First-principles data

Experimentally, SrZnO2 (Pnma) has a band gap of 3.95 eV (nanostructure, optical absorption edge). HSE06 predicts that the (11-20) face of strontium zinc oxide [R-3m, rhombohedral] (3.8 Å thick film) has a calculated smallest direct gap of 4.390 eV.
LDA gives CuSn4 [P4/nbm, tetragonal] an energy of formation of 0.1 eV/atom.
PET-MAD-S 1.6 (machine-learned potential) predicts that the (11-20) face of ordered Mg0.2Cd0.4Hg0.4Te [R3m, rhombohedral] (6.9 Å thick film) has a surface energy of 0.3 J/m2.
Experiment gives As2BRb3 (C2/c) a volume of 34.62 Å³/atom (diffraction). GGA-PBEsol predicts that As2BRb3 [C2/c, monoclinic] has a volume of 34 Å³/atom.
r2SCAN+D3(BJ)-ATM predicts that RhTa5 [P4/mmm, tetragonal] has a density of states within about 0.2 eV of the Fermi level of 0.766 states/eV per atom.
r²SCAN gives the (100) face of CuHfPdPt [I-4m2, tetragonal] (4.0 Å thick film) a density of states within about 0.2 eV of the Fermi level of 0.726 states/eV per atom.
r²SCAN gives CoCu2Ni [P3m1, trigonal] a lowest optical phonon at the zone centre (negative if imaginary) of 83.48 cm⁻¹.
Measurements on Rh (Fm-3m) find a work function of 4.9 eV (polycrystal, Richardson fit with A = 100, thermionic emission). r²SCAN gives the (0001) face of rhodium [R-3m, rhombohedral] (13.1 Å thick film) a work function of 5.1 eV.
r²SCAN predicts that the (101) face of Ag4Sn [I4/m, tetragonal] (10.6 Å thick film) has a surface energy of 0.9 J/m2.
r²SCAN gives AgNiPt4Rh3 [Fmm2, orthorhombic] a density of states within about 0.4 eV of the Fermi level of 1.083 states/eV per atom, a spin polarisation near the Fermi level of -30.56 %, a largest spin moment on one atom of 1.105 μB and an energy of mixing from AgRh3Pt5 and AgRh3Ni5 in the Fmm2 structure of -30.99 meV/atom.
SevenNet-l3i5 (machine-learned potential) gives MnNi2Re5Si8Y4 [I-42m, tetragonal] a bulk modulus of 152 GPa.
r²SCAN gives I substituting for S in NaLiH2S2 [C2] (1 in 8) a lattice constant a of 5.818 Å, a lattice constant b of 5.810 Å, a lattice constant c of 6.786 Å, a mean distance from the doped site to its nearest neighbour of 2.470 Å and a change in volume per atom of 3.796 %.
vdW-DF2 predicts that the (110) face of magnesium cyanamide [I-42d, tetragonal] (12.6 Å thick film) (remark: doubtful: the cells may differ in a second way, such as a distortion that only some of them made, so their differences needn't come from the stated change) has a calculated band gap of 4.1 eV.
LDA gives Ir2Pd3 [R-3m] a density of states within about 0.2 eV of the Fermi level of 1.306 states/eV per atom.
PET-MAD-S 1.6 (machine-learned potential) gives the (101) surface of RbSrCl2Br [P4/mbm] (9.4 Å film) a surface energy of 0.3 J/m2.
r2SCAN+SOC gives Ba2PdSn6 [P-3m1, trigonal] a density of states within about 0.2 eV of the Fermi level of 0.357 states/eV per atom.
r2SCANh gives ordered Sn0.5Ge0.5O [Pc, monoclinic] a calculated band gap of 2.6 eV.
r²SCAN predicts that a S_N center (site 1 of 2) in ordered Ga2.5Al0.5NAs2 [Cm, monoclinic] (1 out of 6) has a lattice constant a of 16.14 Å, a lattice constant b of 3.819 Å, a lattice constant c of 7.613 Å, a mean distance from the doped site to its 4 nearest neighbours of 2.473 Å and a change in volume per atom of 3.658 %.
LDA gives the (10-10) face of Ga3Ge2Sc3Zn [P-62m, hexagonal] (11.8 Å thick film) a density of states within about 0.2 eV of the Fermi level of 0.442 states/eV per atom.
HSE06 predicts that a P_Te center (2-fold site) in Al5Sb3Te3 [Pm, monoclinic] (1 out of 9) (remark: doubtful: it includes the strain energy of another functional's geometry) has a substitution energy of 1.4 eV.
HLE17 predicts that Pd substituting for Nb in fergusonite LaNbO4 [C2/c] (1 in 4) has a net spin moment of the cell of 1.006 μB and a largest spin moment on one atom of 0.233 μB.
PET-OMat-S (machine-learned potential) predicts that the (100) face of Co4MnNi8 [C2/m, monoclinic] (3.9 Å thick film) has a surface energy of 2.6 J/m2.
r²SCAN predicts that a Ta_Ti center in Mo3Ti [Fm-3m, cubic] (1 out of 8) has a density of states within about 0.4 eV of the Fermi level of 0.760 states/eV per atom.
r²SCAN predicts that SrRuAgP [P4/nmm] has a calculated band gap of 0.0 eV.
HSE06+D3(BJ) predicts that a Br_O center (site 1 of 3) in sulfur trioxide [P21/c, monoclinic] (1 out of 24) has a calculated gap between filled and empty levels of 2.341 eV, a net spin moment of the cell of 1 μB and a largest spin moment on one atom of 0.204 μB.
GGA-PBEsol predicts that a neutral V_Pd center in Ga3PdSc4 [Pmm2, orthorhombic] (supercell of 32 atoms) has a density of states within about 0.4 eV of the Fermi level of 0.859 states/eV per atom.
r2SCAN+SOC gives Ba5La3S8 [R-3m] a density of states within about 0.4 eV of the Fermi level of 0.346 states/eV per atom.
r2SCAN+D3(BJ) predicts that a neutral O_i center in ordered InTe0.25Se0.5S0.25 [Pm, monoclinic] (supercell of 32 atoms) has a largest shift of a host atom of 0.515 Å.
PET-OMat-S (machine-learned potential) predicts that Co4Mo3NbSi4 [Pm, monoclinic] has a bulk modulus of 227 GPa.
GGA-PBEsol gives Ge substituting for Al (site 2 of 3) in MoAl5 [P6322] (1 in 30) a density of states within about 0.4 eV of the Fermi level of 0.208 states/eV per atom.
r2SCAN+SOC predicts that a Sb_Pd center (site 2 of 2) in TiAl3-type InPd3 (1 out of 24) has a density of states within about 0.4 eV of the Fermi level of 0.423 states/eV per atom.
r²SCAN gives the (010) face of In2Mg5Sr [Immm, orthorhombic] (4.3 Å thick film) a work function of 3.2 eV.